DFT results

| Crystal | Symmetry | Theory | Density of states within about 0.4 eV of the Fermi energy [states/eV per atom] | Near-EF spin polarization [%] | Maximum atom-resolved spin moment [μB] | experiment |
|---|---|---|---|---|---|---|
| tetragonal FeCuCa2O3S | P4/nmm, No. 129 | DFT (PBEsol) | 0.351 | -61.21 | 2.996 | FeCuCa2O3S (P-42m): ordered moment = 3.78 μB (for Fe, 8 K, neutron powder diffraction) |